Simulation summary

Within HSE06 hybrid DFT, vacancy-ordered double perovskite Rb2TeBr6 (Fm-3m) (on the r2SCAN+rVV10 structure) is found to have a computed E_gap of 2.41 eV. In the lab, Rb2TeBr6 (Fm-3m) shows an optical gap of 2.0 eV (300 K, diffuse reflectance).

Within DD-RSH-CAM with spin-orbit coupling, tetragonal BaTiO3 (r2SCAN-optimized structure) is found to have a computed E_gap of 4.28 eV. In the lab, it shows a band gap of 3.3 eV (perovskite, approximate).